Task: estimate the DFT (PBEsol) result for MnFeF4 [Cmmm, No. 65].
Answer: average volume per atom 12.4 Å³ per atom

Task: estimate the DFT (PBEsol) result for GeS2 [P42/mnm].
Answer: average volume per atom 19.5 Å³ per atom
When GeS2 (I-42d) is measured, the volume is 22.88 Å³/atom (diffraction).

Q: What does optB88-vdW give for ordered W0.5Mo0.5N [P-3m1, No. 164] (under uniaxial strain of -0.5% in the [0001] direction)?
A: The density of states within about 0.2 eV of the Fermi energy is 0.460 states/eV per atom, the Fermi velocity averaged over the Fermi surface is 7.040 10⁵ m/s, the strain energy is 0.536 meV atom⁻¹ and the σ (uniaxial, tension positive) is -3.100 GPa.

Q: What does DFT (PBE) give for HCdOF [P6_3mc, No. 186]?
A: The mean electronic dielectric constant ε_∞ is 2.862, the direction-averaged n(0) is 1.692 and the Δn (n_e − n_o) is -0.181.

Q: What does DFT (PBE) give for Ru2Co3Ni3 [P4mm, No. 99]?
A: The calculated bandgap is 0.00 eV.

Task: estimate the EAM (force field) result for B2 CoAl [Pm-3m] (+1.5% uniaxial strain along [111]) (remark: without LO-TO splitting).
Answer: highest optical phonon frequency at Γ 376 cm^-1

Task: estimate the DFT-LDA result for BaCaF2Cl2 [R-3m, No. 166] (at p = 1 GPa).
Answer: conduction-band effective mass 0.88 m0

Task: estimate the MACE-MPA-0 (machine-learned potential) result for Sr2HfNbO6 [P4/mmm].
Answer: average volume per atom 13.9 Å³ per atom